{"compound": "SrSn4Se2S3", "space_group": "Immm", "method": "PET-OMAD-S (machine-learned potential)", "lowest optical phonon at the zone centre (negative if imaginary) [cm⁻¹]": -64.80}
{"compound": "intermetallic ZrCr2Mn", "space_group": "F-43m", "method": "PBEsol", "density of states within about 0.2 eV of the Fermi level [states/eV per atom]": 0.706, "mean Fermi velocity [10⁵ m/s]": 3.943, "shear modulus (Hill average) [GPa]": 72.16, "Young's modulus (Hill average) [GPa]": 194.0, "elastic constant C11 [GPa]": 394.0, "elastic constant C12 [GPa]": 114.6}
{"compound": "Hf3STe5", "space_group": "P3m1", "method": "BEEF-vdW", "density of states within about 0.2 eV of the Fermi level [states/eV per atom]": 0.234}
{"compound": "Hf4W", "space_group": "I4/m", "method": "GAM", "volume [Å³ per atom]": 21.1}
{"compound": "A15 Mo3Ga", "method": "r2SCAN", "bulk modulus [GPa]": 245}
{"compound": "scandium zinc aluminum oxide (ScZnAlO4)", "space_group": "R3m", "method": "PBEsol", "mean electron mass [electron masses]": 0.40}
{"compound": "barium gold indium oxide (Ba2AuInO4)", "space_group": "P4/mmm", "method": "MACE-MPA-0 (machine-learned potential)", "energy of formation [eV per atom]": -1.97}
{"compound": "nickel zinc germanide (NiZnGe)", "space_group": "P4/nmm", "method": "PBEsol", "energy of formation [eV per atom]": -0.22}
{"compound": "NaScSeTe", "space_group": "R3m", "method": "PBEsol on HSE06 bands+SOC", "electron mobility at 300 K (mean over directions) [cm²/(V s)]": 32.95, "electron mobility at 300 K (in the basal plane) [cm²/(V s)]": 37.96, "electron mobility at 300 K (along c) [cm²/(V s)]": 22.94, "hole mobility at 300 K (mean over directions) [cm²/(V s)]": 72.53, "hole mobility at 300 K (in the basal plane) [cm²/(V s)]": 102.8, "hole mobility at 300 K (along c) [cm²/(V s)]": 11.93}
{"compound": "magnesium rhodium palladium boride (MgRh2PdB)", "space_group": "P4/mmm", "method": "HSE06", "energy of formation [eV per atom]": -0.56}
{"compound": "intermetallic IrRu3", "space_group": "P63/mmc", "method": "WC", "volume [Å³ per atom]": 13.6}
{"compound": "tantalum gallium silicide (Ta2GaSi)", "space_group": "R3m", "method": "PET-OMAD-S (machine-learned potential)", "remark": "doubtful: it relaxed to a cell whose proportions differ from the given one's by over 8%", "elastic constant C44 [GPa]": 136.3, "Poisson's ratio (Hill average)": 0.287, "longitudinal speed of sound in a polycrystal [km/s]": 4.822, "transverse speed of sound in a polycrystal [km/s]": 2.635, "elastic Debye temperature [K]": 338.6}
{"compound": "Sc3InBN5", "space_group": "Imm2", "method": "r2SCAN", "energy of formation [eV per atom]": -0.90}
{"compound": "magnesium indium fluoride (MgInF6)", "space_group": "Fm-3m", "method": "r2SCAN", "density [g/cm³]": 3.211, "mean distance to the nearest neighbour [Å]": 1.975, "lattice constant a [Å]": 8.060, "mean distance from the Mg site to its 6 nearest neighbours [Å]": 1.961}
{"compound": "hafnium titanium indium carbide (Hf2TiInC)", "space_group": "P4/mmm", "method": "SCAN", "energy of formation [eV per atom]": -0.63}
{"compound": "BaAs2", "space_group": "P21/m", "method": "MS0", "density of states within about 0.2 eV of the Fermi level [states/eV per atom]": 0.113}
{"compound": "Sn2TeSe4S2", "space_group": "C2", "method": "mBEEF", "remark": "doubtful: it includes the strain energy of another functional's geometry", "energy of formation [eV per atom]": -0.20}
{"compound": "ordered FrCs0.5K1.5Cl3", "space_group": "C2/m", "system": "at the lattice parameters of Fr2CsK3Br6", "method": "r2SCAN", "calculated smallest direct gap [eV]": 4.941}
{"compound": "ordered Cs1.5Rb0.5AgP", "space_group": "Pm", "method": "HSE06", "transverse speed of sound in a polycrystal [km/s]": 1.226, "elastic Debye temperature [K]": 125.5}
{"compound": "NaAsS2", "space_group": "C2/c", "method": "DSH", "calculated band gap [eV]": 2.05, "measured": "NaAsS2 (P21/c): band gap = 2.23 eV"}
{"compound": "Cd4Zn3Se7", "space_group": "R3m", "method": "HSE06", "calculated smallest direct gap [eV]": 1.621}
{"compound": "CuIn3P2Se2", "space_group": "P-4m2", "method": "LAK", "hole mass (harmonic mean over directions) [m_e]": 0.316}
{"compound": "Cu2TlAlSe2S2", "space_group": "P1", "method": "GW (G₀W₀@r2SCAN)", "calculated band gap [eV]": 0.41}
{"compound": "zinc blende mercury(II) telluride", "method": "rev-vdW-DF2", "remark": "without LO-TO splitting", "top optical phonon [cm⁻¹]": 104, "measured": "HgTe (zinc blende, F-43m): highest zone-centre phonon = 116 cm⁻¹ (film, 1.5 K, resonant Raman scattering)"}